Calculations on In$_{2}$SnCl$_{2}$Br$_{2}$ [C2/m] with HSE06 yield a calculated VBM–CBM gap of 2.27 eV.
Calculations on Pb3Sn2Se2Te3 [R3m] with DD-r2SCANH yield a calculated VBM–CBM gap of 0.58 eV.
With GW (G0W0@r2SCAN), we obtain for β-selenium dioxide [Pmc2$_{1}$] (+1.6% equibiaxial strain in (001)) a calculated VBM–CBM gap of 5.55 eV.
Calculations on Mg4SnSe5 [Immm] with r2SCAN+rVV10 yield a calculated VBM–CBM gap of 0.74 eV.
With HSE06, we obtain for RbCdTlCl$_{6}$ [P312] a calculated VBM–CBM gap of 3.73 eV.
With MGGAC, we obtain for lanthanum disulfide (LaS$_{2}$) [C2/m] a calculated VBM–CBM gap of 2.53 eV.
Calculations on LaPd$_{2}$Sn [R-3m] with WC yield a calculated VBM–CBM gap of 0.00 eV.
Calculations on defect chalcopyrite manganese thiogallate (+3% equibiaxial strain in (001)) with HSE06 yield a calculated VBM–CBM gap of 3.19 eV. Measurements on unstrained MnGa2S4 (I-4) find a band gap of 3.47 eV (single crystal, in the basal plane, spectroscopic ellipsometry).